Computed values

## zirconium triselenide (P21/m, no. 11), ultrathin sheet, 1-layer slab
PBE+D3(BJ) results
ionization potential: 5.20 eV

## GaIn3Te2Se2(1 0 0) (C2, no. 5), thickness t = 12.2 Å
PBEsol results
remark: doubtful: the cells may differ in a second way, such as a distortion that only some of them made, so their differences needn't come from the stated change
ionization potential: 4.83 eV

## CaZn2P2 (P-3m1), (11-20) surface, 8.0 Å film
WC results
ionization potential: 4.20 eV
experiment: CaZn2P2 (P-3m1): ionisation energy 5 eV (powder, photoelectron yield spectroscopy)

## ordered In0.5Ga0.5Se, Cd replacing In in a sheet, 1/9 substitution
r2SCAN results
remark: doubtful
ionization potential: 6.19 eV